formula	space group	method	result	experimental value
SrGa2I4	I4/mmm	r²SCAN	electronic permittivity by r2SCAN 5.88	-
Ba₄ZnSn₂WO₁₂	P4/mmm	r²SCAN	density 7.34 g/cm³; energy above competing phases 40 meV/atom; cohesive energy 5.45 eV/atom	-
Li₂Rh₂Se₃S	P3m1	r2SCANh	magnetic moment 0.00 μB per atom	-
In₂SbP	R3m	HSE06	calculated band gap 0.00 eV	-
K₂ReNCl₄	P4mm	the Bethe-Salpeter equation (on r2SCAN's bands)	binding energy of the lowest singlet exciton by the Bethe-Salpeter equation 1.659 eV; height of the lowest singlet exciton above the lowest triplet 453.0 meV	-
lanarkite-type lead oxymolybdate	-	rev-vdW-DF2	formation energy -1.76 eV per atom	formation enthalpy = -1274 kJ/mol, or -1.651 eV/atom (298.15 K, solution calorimetry)
SrMgTaN3	Cc	r²SCAN	hydrostatic piezoelectric coefficient 0.5 pC/N; largest piezoelectric shear coefficient 10.0 pC/N; largest coupling of a shear thickness vibration 4.1 %	-
zircon-type samarium orthovanadate	-	r²SCAN	static dielectric constant 10.7	static permittivity = 11.7 (polycrystal, 96% dense, microwave dielectric measurement)
RaCd₂As₂	I4/mmm	r²SCAN	magnetic moment 0.00 μB per atom	-
CdSe	Fm-3m	HSE06+D3	formation energy -0.64 eV per atom	CdSe (α, P63mc): formation enthalpy = -146.2 kJ/mol (298.15 K, vapour pressure)
LiLaSbAs	P4/nmm	r2SCAN+rVV10	density 5.98 g/cm³; energy above competing phases -3 meV/atom; cohesive energy 4.10 eV/atom; states at Fermi level 0.06 per eV per atom	-
LaTaF₈	P422	r²SCAN	formation energy -3.87 eV per atom	-